[RPBE] CuAu-ordered InGaSb2, +2% biaxial strain in the (001) plane: lowest optical phonon at the zone centre (negative if imaginary) = 47.05 cm⁻¹
[r2SCAN meta-GGA] MoSeTe, isolated sheet, +1.2% biaxial strain in its plane: calculated band gap = 1.16 eV
[GGA-PBEsol] monoclinic InGa2AlO6 [#8]: calculated band gap = 2.19 eV
[r2SCAN meta-GGA] hexagonal W [#194] (remark: doubtful): mean Fermi velocity = 5.248 10⁵ m/s
[DFT-LDA] hexagonal ScAgGe [#189]: volume = 17.3 Å³ per atom
[GGA-PBEsol] tetragonal Ba2ZrSnO6 [#123], -1.2% biaxial strain in the (001) plane: strain normal to the (001) plane = 0.693 %
[GGA-PBE] cubic WFe22B6 [#216]: volume = 10.2 Å³ per atom
[PET-OMat-S+D3(BJ) (machine-learned potential)] rhombohedral ScSbSe2Te [#160]: lowest optical phonon at the zone centre (negative if imaginary) = 53.80 cm⁻¹
[rVV10] trigonal ScGe2InTe5 [#156], -0.5% biaxial strain in the (0001) plane: density of states at the Fermi level = 0.173 states/eV per atom, energy relative to the unstrained cell = 0.372 meV/atom, mean in-plane stress, positive in tension = -0.369 GPa
[GGA-PBEsol] monoclinic V2TaTiC4 [#12]: formation energy = -0.67 eV per atom
[r2SCAN+rVV10] rhombohedral Al4C2Ge [#160]: density of states within about 0.2 eV of the Fermi level = 0.229 states/eV per atom
[PET-OMat-S+D3(BJ) (machine-learned potential)] orthorhombic WMo3S8 [#25], +1.2% biaxial strain in the (010) plane: volume = 17.9 Å³ per atom
[PBE+D3] zinc-blende CdS, -1% uniaxial strain along [001]: energy relative to the unstrained cell = 0.197 meV/atom, uniaxial stress, positive in tension = -0.243 GPa
[GLLB-SC] monoclinic HfZrO4 [#7]: electron effective mass = 2.27 electron masses
[AM05] FeB-type TiSi, -0.75% uniaxial strain along [001]: density of states within about 0.2 eV of the Fermi level = 0.288 states/eV per atom, energy relative to the unstrained cell = 0.740 meV/atom, uniaxial stress, positive in tension = -2.274 GPa
[GLLB-SC] Sb8Se6Te5S, isolated sheet, +3% biaxial strain in its plane: calculated band gap = 1.04 eV
[HSE06@PBE] monoclinic InGa3O6 [#8], -3% uniaxial strain along [001]: calculated smallest direct gap = 2.833 eV; vs experiment: In0.5Ga1.5O3 (alloy, monoclinic beta-Ga2O3 type (dominant), C2/m): band gap = 4.55 eV (film)
[HSE06 hybrid DFT] orthorhombic RbTaO3 [#38]: calculated smallest direct gap = 4.431 eV
[SCAN] cubic perovskite CsSnF3 (remark: doubtful: it includes the strain energy of another functional's geometry): formation energy = -2.61 eV per atom
[GGA-PBEsol] trigonal SnMoS3Se [#156] (remark: doubtful): density of states within about 0.2 eV of the Fermi level = 0.188 states/eV per atom
[PBE+U] rhombohedral Gd3CoAu5 [#148]: lattice constant a = 8.558 Å, lattice constant c = 18.35 Å
[GGA-PBE] rhombohedral AlBAs2 [#160], +1.2% uniaxial strain along [1-100]: lattice constant a = 3.750 Å, lattice constant c = 18.70 Å, density = 4.133 g/cm³, mean distance to the nearest neighbour = 2.200 Å, shortest distance from As to its first shell of neighbours = 2.088 Å, longest distance from As to its first shell of neighbours = 2.486 Å
[PBE+U] monoclinic AgTlV2O6 [#15]: formation energy = -1.90 eV per atom
[MACE-MPA-0 (machine-learned potential)] tetragonal CoAg [#129]: elastic constant C44 = 50.72 GPa, Poisson's ratio (Hill average) = 0.337, longitudinal speed of sound in a polycrystal = 4.140 km/s, transverse speed of sound in a polycrystal = 2.053 km/s, elastic Debye temperature = 280.1 K
[HSE06@PBE] monoclinic MgZnTe2 [#8]: calculated smallest direct gap = 2.408 eV
[CHGNet 0.3.0 (machine-learned potential)] orthorhombic SnGeSi [#44], -0.8% biaxial strain in the (100) plane (remark: doubtful: it relaxed to a cell whose proportions differ from the given one's by over 8%): energy relative to the unstrained cell = 0.485 meV/atom, mean in-plane stress, positive in tension = -0.274 GPa
[SevenNet-0 (machine-learned potential)] monoclinic K4AgAuBi2 [#12], +1% biaxial strain in the (100) plane: energy relative to the unstrained cell = 0.485 meV/atom, mean in-plane stress, positive in tension = 0.209 GPa
[GGA-PBEsol] monoclinic InGaN2 [#8]: lattice constant a = 12.37 Å, lattice constant b = 3.347 Å, lattice constant c = 8.008 Å, density = 6.618 g/cm³, mean distance to the nearest neighbour = 1.996 Å, β of the conventional cell = 105.1 °
[HSE03] trigonal Ga3Al3N5P [#156]: calculated band gap = 0.00 eV
[rev-vdW-DF2] monoclinic CaSn3O4 [#8]: electron effective mass = 0.61 electron masses
[HSE06@PBE] tetragonal Ca4AsBiO [#107]: calculated band gap = 1.95 eV
[r2SCAN meta-GGA] cubic Ba2ZrHfO6 [#225]: calculated band gap = 3.94 eV